Computed values

Crystal & Symmetry & Case & Method & Remark & Computed energy gap [eV] & measured \\
\hline
CdHgS$_8$Si$_2$Tl$_4$ & P$\bar{4}$2m & - & HSE06 & - & 1.7 & - \\
Cd$_2$HgSe$_3$ & I4/mmm & - & HSE06 & - & 0.0 & - \\
CdPb$_4$Se$_5$ & I4/mmm & - & r2SCAN & - & 0.6 & - \\
F$_5$I & Cmc2$_1$ & biaxially strained by +3% in the (001) plane, cell otherwise fixed & DD-r2SCANH & - & 9.8 & - \\
AgBiCuK$_4$Sb & Cm & +1.5% strain applied along the [001] axis & PBEsol & - & 1.0 & - \\
chalcopyrite P$_2$SnZn & I$\bar{4}$2d & under biaxial strain of +1% in the (110) plane & PBEsol+D3 & - & 0.8 & unstrained P2SnZn (chalcopyrite, I-42d): band gap 1.66 eV (at Γ) \\
MgGeO3 & R32 & - & r2SCAN & - & 3.9 & MgGeO3 (Pbca): optical gap 5.68 eV (polycrystal, 295 K, diffuse reflectance) \\
CrGeMnV & F$\bar{4}$3m & -3.6% strain applied along the [110] axis & PBEsol & doubtful & 0.0 & - \\
STi & P$\bar{6}$m2 & under biaxial strain of +1.6% in the (11$\bar{2}$0) plane & HSE06 & - & 0.0 & - \\
Zn4S2SeTe & P3m1 & - & HSE06+D3(BJ) & - & 1.3 & - \\
Ga$_2$InPt$_8$Ti$_2$Zn$_3$ & I4/mmm & - & WC & - & 0.0 & - \\
Cd$_3$S$_2$Te & Cm & - & mTASK & - & 2.1 & - \\
As$_4$Ga$_6$InP$_3$ & R3m & under biaxial strain of +3% in the (0001) plane & r2SCAN & - & 0.7 & - \\
CdSnZnSe3 & P3m1 & - & HSE06 & - & 0.0 & - \\
BaCoGa$_6$ & P4/mmm & - & HSE06 & - & 0.0 & - \\
Cr4Ga & I4/m & - & LDA & - & 0.0 & - \\